Calculations on a neutral hydrogen interstitial in Nb2SSe3 (P-6m2) (vs. pure elements, 36 atoms/cell) with optB88-vdW (remark: doubtful: it includes the strain energy of another functional's geometry) yield a formation energy E_f of -0.59 eV.
Calculations on Nb3CN2 (I4/mmm) with GGA-PBEsol yield a mean density of states in a window of roughly ±0.4 eV centred on EF of 0.452 states/eV per atom, an isotropic shear modulus μ (Hill approximation) of 173.5 GPa, a Young's modulus E in the Hill approximation of 441.3 GPa, a stiffness matrix element C11 of 559.1 GPa, a stiffness matrix element C12 of 297.7 GPa and a stiffness matrix element C13 of 118.8 GPa.
With r2SCAN meta-GGA, we obtain for a neutral O vacancy (site 2 of 6) in Mg2CdZn3O6 (P3m1) (48-atom cell, from the pure elements) a formation energy E_f of 4.47 eV.
Calculations on Ti2TaPd3SiGe2 (Pm) with SevenNet-0 (machine-learned potential) yield an isotropic shear modulus μ (Hill approximation) of 29.55 GPa, a Young's modulus E in the Hill approximation of 83.15 GPa, a Γ-point frequency of the computational cell's topmost phonon branch of 339.2 cm^-1, an alloy formation enthalpy from the Amm2 parent compounds Ti2TaPd3Ge3 and Ti2TaPd3Si3 of 2.376 meV per atom, a Poisson's ratio (Hill) of 0.407 and an aggregate compressional wave velocity VP of 4.569 km s⁻¹.
Calculations on substitutional copper on the magnesium site in β-NaFeO2-type MgSiN2 (1 out of 8) with GGA-PBEsol yield a cell spin magnetic moment of 0.999 Bohr magnetons and a largest atomic spin magnetic moment of 0.452 Bohr magnetons.
Calculations on Y2AlSnSi2 (C2/m) with revPBE yield a lowest zone-center optical phonon frequency (negative if imaginary) of 95.67 cm^-1.
With DFT-LDA, we obtain for ScInAlN3 (Cm) (remark: doubtful: it includes the strain energy of another functional's geometry) a formation energy from the elements of -1.25 eV per atom.
With GGA-PBE, we obtain for InGa3N2As2 (Pm) a formation energy from the elements of -0.09 eV per atom.
Calculations on the SrMg2CO(11-20) surface (P3m1) (7.5 Å slab) with DFT-LDA yield a work function φ of 3.13 eV.
With HSE06@PBE, we obtain for a freestanding sheet of WS2 an IP of 5.96 eV.
With GGA-PBEsol, we obtain for Ti4NbRu5 (P4/m) an isotropic shear modulus μ (Hill approximation) of 111.7 GPa, a Young's modulus E in the Hill approximation of 290.0 GPa, a stiffness matrix element C11 of 399.7 GPa, a stiffness matrix element C12 of 178.8 GPa, a stiffness matrix element C13 of 140.7 GPa and a stiffness matrix element C33 of 434.6 GPa.
Calculations on the HfZrNbN3(11-20) surface (P3m1) (7.9 Å slab) with r2SCAN meta-GGA yield a computed energy band gap of 0.00 eV.
Calculations on the Cd2ZnSeTe2(010) surface (Imm2) (6.6 Å slab) with r2SCAN meta-GGA yield a surface formation energy of 0.33 J/m2.
Calculations on NiAs-type IrSn (P63/mmc) with DFT-LDA yield a mean density of states in a window of roughly ±0.2 eV centred on EF of 0.390 states/eV per atom and a Fermi-surface average of vF of 7.788 10⁵ m/s.
Calculations on substitutional antimony on the selenium site (site 2 of 2) in Ge4SSe2Te (Pm) (dopant: Sb, 12.5%) with rev-vdW-DF2 yield an average of the 3 shortest interatomic distances from the doping site of 2.767 Å and a relative change in volume per atom of -0.137 %.
Calculations on the tetragonal ZrOS(101) surface (9.3 Å slab) with r2SCAN meta-GGA yield a surface formation energy of 1.42 J/m2.
Calculations on L12 La3In (Pm-3m) with GGA-PBE yield a mean density of states in a window of roughly ±0.2 eV centred on EF of 1.470 states/eV per atom.
With GGA-PBEsol, we obtain for the In4AlSb5(11-20) surface (R3m) (9.1 Å slab) a mean nearest-neighbor separation of 2.770 Å, a film thickness measured between the outermost atomic centers of 7.623 Å and a shortest interatomic distance d_min of 2.654 Å.
Calculations on a neutral tellurium vacancy (next to 1 Nb and 2 W) in a sheet of WNbTe4 (vs. pure elements, 36 atoms/cell) with SevenNet-l3i5 (machine-learned potential) yield a formation energy E_f of 1.85 eV.
With GGA-PBEsol, we obtain for Ba4Ru2TaNbO12 (I4/mmm) a mean atomic volume of 13.1 Å³ per atom.
Calculations on a neutral nitrogen vacancy (next to 1 Hf, 3 Ti and 2 Zr) in HfZrTi2N4 (I-4m2) (vs. pure elements, 32 atoms/cell) with GGA-PBEsol (remark: doubtful: it includes the strain energy of another functional's geometry) yield a formation energy E_f of 3.62 eV.
Calculations on a freestanding sheet of InTe (R3m) (3L) with DFT-LDA (remark: doubtful) yield a conduction band minimum below the vacuum level of 4.58 eV.
Calculations on AlB3N4 (P63mc) with PBE+D2 (remark: doubtful: it includes the strain energy of another functional's geometry) yield an alloy formation enthalpy from the P63mc parent compounds AlN and BN of 219.4 meV per atom.
Calculations on the (10-10) surface of Ta2ZrN3 (P-62m) (13.7 Å film) with optB88-vdW (remark: doubtful: it includes the strain energy of another functional's geometry) yield a surface formation energy of 3.07 J/m2.
Calculations on the In3P2Sb(010) surface (Imm2) (19.4 Å slab) with GGA-PBEsol yield an IP of 4.60 eV.
Calculations on the YCuAs2(100) surface (P4/nmm) (5.8 Å slab) with r2SCAN meta-GGA yield a mean density of states in a window of roughly ±0.2 eV centred on EF of 0.477 states/eV per atom.
Calculations on Ba3Mn2O8 (R-3m) with r2SCAN meta-GGA yield a largest atomic spin magnetic moment of 1.678 Bohr magnetons.
In experiments on W (Im-3m), a = 3.164 Å (α, bcc) and the density is 19.3 g/cm³ (cubic). With GGA-PBE, we obtain for bcc W an a-axis length of 3.184 Å, a ρ of 18.92 g cm⁻³, a mean nearest-neighbor separation of 2.757 Å and an average distance from W to its 8 nearest neighbors of 2.757 Å.
Calculations on CuAu-ordered InGaSb2 with PET-MAD-S 1.6 (machine-learned potential) yield a mean atomic volume of 31.9 Å³ per atom.
Calculations on Ta substituting for Lu in LuOs2 (P63/mmc) (8.33% Ta) with GGA-PBEsol yield a mean density of states in a window of roughly ±0.4 eV centred on EF of 0.911 states/eV per atom.
Calculations on substitutional cadmium on the aluminum site (site 2 of 3) in Al2O3 (R-3) (1 out of 16) with GGA-PBE yield an a-axis length of 4.888 Å, a c of 14.09 Å, an average of the 6 shortest interatomic distances from the doping site of 2.178 Å and a relative change in volume per atom of 5.527 %.
Measurements on PtSe2 (1T monolayer, P-3m1) find a band gap of 2.0 eV (monolayer, film, 77 K, scanning tunnelling spectroscopy). Calculations on a freestanding sheet of CdI2-type PtSe2 (1-layer-thick film) with r2SCAN meta-GGA yield a computed energy band gap of 1.55 eV.